First-principles data

At the DFT-LDA level, a sheet of graphite (C) (P63/mmc) (3 layers) (remark: doubtful) shows a work function φ of 4.53 eV. Experimentally, C (graphene, P63/mmc) has a work function of 4.34 eV (monolayer, film).

At the PW91 level, a (100)-oriented Al2NiTa surface (I-4m2, tetragonal) (7.6-Å-thick slab) shows a work function φ of 4.15 eV.